How well do first-principles methods describe BaTe2 (I4/mcm)?

Lattice constant c: lab: 8.898 Å (single crystal, single-crystal X-ray diffraction) | calculated: DFT-PBEsol 8.945 Å; DFT-r2SCAN 9.021 Å
Lattice constant a: lab: 7.181 Å (single crystal, single-crystal X-ray diffraction) | calculated: DFT-PBEsol 7.066 Å; DFT-r2SCAN 7.25 Å